DFT results

At the DFT (r2SCAN) level, orthorhombic Ag2PdCl6 (silver palladium chloride) (Pnnm, no. 58) shows a mean atomic volume of 24.3 Å³/atom. At the DFT (r2SCAN) level, tetragonal BaBeH4 (barium beryllium hydride) (P42/nmc, no. 137) shows a mean atomic volume of 12.8 Å³/atom. According to DFT (r2SCAN), rhombohedral SrLa2Ru intermetallic (R-3m, no. 166) has a mean atomic volume of 38.5 Å³/atom. At the DFT (r2SCAN) level, monoclinic PtCuTeO6 (C2/c, no. 15) shows a mean atomic volume of 11.3 Å³/atom. According to DFT (r2SCAN), tetragonal TiCrPt6 intermetallic (P4/mmm, no. 123) has a mean atomic volume of 15.0 Å³/atom. At the DFT (r2SCAN) level, rhombohedral BaRb2P2O7 (R32, no. 155) shows a mean atomic volume of 18.9 Å³/atom. According to r2SCAN+rVV10, KSrInCl6 (P-31c) has a mean atomic volume of 30.6 Å³/atom. At the DFT (r2SCAN) level, orthorhombic LaPt4Si (lanthanum platinum silicide) (Cmcm, no. 63) shows a mean atomic volume of 17.7 Å³/atom. According to DFT (r2SCAN), GdN (Fm-3m) has a mean atomic volume of 15.4 Å³/atom. In experiments on it, the volume is 15.62 Å³/atom (diffraction). According to DFT (r2SCAN), monoclinic TbHoO4H2 (Pm, no. 6) has a mean atomic volume of 11.0 Å³/atom. According to r2SCAN+rVV10, tetragonal Fr2AuI5 (francium gold iodide) (I4mm, no. 107) has a mean atomic volume of 46.9 Å³/atom. At the DFT (r2SCAN) level, CeZnGeH (P3m1) shows a mean atomic volume of 17.0 Å³/atom. According to DFT (r2SCAN), HfTiAu6 (C2/m) has a mean atomic volume of 17.6 Å³/atom. According to DFT (r2SCAN), tetragonal ZnAl5 intermetallic (P4/mmm, no. 123) has a mean atomic volume of 15.7 Å³/atom. According to DFT (r2SCAN), tetragonal ordered AuGa1.5Al0.5 (P-4m2, no. 115) has a mean atomic volume of 18.6 Å³/atom. According to DFT (r2SCAN), monoclinic MoBiO4Br (C2/m, no. 12) has a mean atomic volume of 19.4 Å³/atom. At the r2SCAN+rVV10 level, cubic Fr2PtCl6 (francium platinum chloride) (Fm-3m, no. 225) shows a mean atomic volume of 30.5 Å³/atom. According to r2SCAN+rVV10, triclinic PbHCl3 (P-1, no. 2) has a mean atomic volume of 25.9 Å³/atom. At the DFT (r2SCAN) level, CeAl4 (I4/mmm) shows a mean atomic volume of 20.6 Å³/atom. According to DFT (r2SCAN), monoclinic Zn4MnS5 (zinc manganese sulfide) (Cm, no. 8) has a mean atomic volume of 20.0 Å³/atom. At the DFT (r2SCAN) level, rhombohedral Ba6PdAgAu2 intermetallic (R3, no. 146) shows a mean atomic volume of 43.8 Å³/atom. According to DFT (r2SCAN), orthorhombic IrAgZn6 intermetallic (Pmm2, no. 25) has a mean atomic volume of 14.2 Å³/atom. At the r2SCAN+rVV10 level, C12H24MnN6O8 (P-1) shows a mean atomic volume of 8.9 Å³/atom. According to r2SCAN+U, KCuCrF6 (Pnma) has a mean atomic volume of 13.4 Å³/atom. Experiment gives KCuCrF6 (P21/c) a volume of 13.50 Å³/atom (diffraction).